Calculated properties

compound; space group; system; method; remark; result; experiment
In2Ni2Au7; Immm, No. 71; -; r2SCAN; -; volume per atom 17.6 Å³/atom; -
VWCd2N4; P-6m2, No. 187; lattice parameters set to Cd2WMoN4 values; r2SCAN; -; "average nearest-neighbor distance 2.186 Å; mean distance d_avg of the 6 nearest atoms from the V site 2.074 Å"; -
Cu4PtRh3; P2/m, No. 10; -; PBEsol; -; ΔEf 0.01 eV per atom; -
GaAlZn2Au4La2; C222, No. 21; [100], [010] shear strain component = +1.8%; HSE06; -; "strain energy 0.705 meV per atom; τ 0.569 GPa"; -
Ti2TaS2Se4; Cm, No. 8; -; r²SCAN+D3(BJ); -; "shortest Ta–neighbor distance in the first coordination shell 2.430 Å; largest Ta–ligand distance in the first coordination shell 2.591 Å"; -
GaIrTiBe; F-43m, No. 216; -; SCAN; -; direction-averaged hole mass mh (harmonic mean) 0.501 mₑ; -
BaBiO3; Pm-3m; at 16 GPa; MN12-SX; -; computed band gap Eg 0.00 eV; -
α-cristobalite SiO2; -; -; r2SCAN; -; direction-averaged hole mass mh (harmonic mean) 1.865 mₑ; -
Si6CSn4Ge; P1, No. 1; at 6 GPa; PBEsol; -; computed band gap Eg 0.00 eV; -
GeSiO4; P-421m; -0.8% biaxial strain in the (100) plane; MACE-MPA-0 (machine-learned potential); -; volume per atom 8.8 Å³/atom; -
AuCsSe2; P4/mbm, No. 127; at 1.5 GPa; HSE06; -; electron effective mass 0.50 mₑ; -
Ga4SbAs3; Cm, No. 8; -; r2SCAN; -; ΔEf -0.36 eV per atom; -
face-centered cubic W; -; -; LDA; -; "near-Fermi-level density of states (DOS, window half-width ≈ 0.2 eV) 1.216 states/eV per atom; average electron speed at the Fermi level 5.046 10⁵ m/s"; -
In3GaN3Sb; P3m1; on the lattice of In3AlN3Sb; r²SCAN+rVV10; -; near-Fermi-level density of states (DOS, window half-width ≈ 0.2 eV) 0.187 states/eV per atom; -
PuGe2; P6/mmm, No. 191; -; HSE06; "not the ground state; doubtful: the cell isn't fully relaxed"; volume per atom 22.0 Å³/atom; PuGe2 (I41/amd): volume = 19.36 Å³/atom (diffraction)
VZr2S4Te2; Cm, No. 8; -; BEEF-vdW; -; magnetic moment per atom 0.14 μB/atom; -
Al4InMn5; P4/mmm, No. 123; -; PBEsol; -; "crystallographic density Dx 6.152 g/cm^3; average nearest-neighbor distance 2.597 Å; a-axis lattice constant 2.779 Å; lattice parameter c 17.38 Å; average first-shell bond length around the Mn site 2.678 Å"; -
SnPdSe4; C2/m, No. 12; initial structure: C2/m; rev-vdW-DF2; -; "Hill-averaged shear modulus GH 19.34 GPa; modulus of elasticity (Hill average) 50.35 GPa; isotropic Poisson ratio (VRH) 0.302"; -
TiMoNbO6; P-31c; -; PBEsol; not the ground state; computed band gap Eg 0.00 eV; -
rhombohedral NbKO3; -; +1% equibiaxial strain in (10-10); PBEsol; without LO-TO splitting; maximum zone-center phonon frequency (no LO-TO splitting) 583 cm⁻¹; unstrained NbKO3 (R3m): highest zone-centre phonon = 600 cm⁻¹ (A1(TO) frequency)
Ca3SrGe6; Pm, No. 6; -; r2SCAN; -; "crystallographic density Dx 3.750 g/cm^3; average nearest-neighbor distance 2.694 Å; a-axis lattice constant 6.602 Å; b lattice parameter 4.341 Å; lattice parameter c 9.948 Å; conventional unit-cell parameter β 91.22 °"; -
GdH3; P6_3/mmc, No. 194; +2% biaxial strain in (0001), no Poisson relaxation; r2SCAN; -; "near-Fermi-level density of states (DOS, window half-width ≈ 0.2 eV) 0.020 states/eV per atom; maximum spin magnetic moment on a single atom 6.773 μ_B; strain energy 5.451 meV per atom; average in-plane stress (tensile positive) 4.598 GPa"; -
Ga5In2P7; R3m, No. 160; -; PBEsol; -; ΔEf -0.32 eV per atom; -
RbEuSe2; R-3m; -; PBEsol; -; "near-Fermi-level density of states (DOS, window half-width ≈ 0.2 eV) 1.081 states/eV per atom; average electron speed at the Fermi level 1.371 10⁵ m/s; near-EF spin polarization 98.77 %; maximum spin magnetic moment on a single atom 6.266 μ_B"; -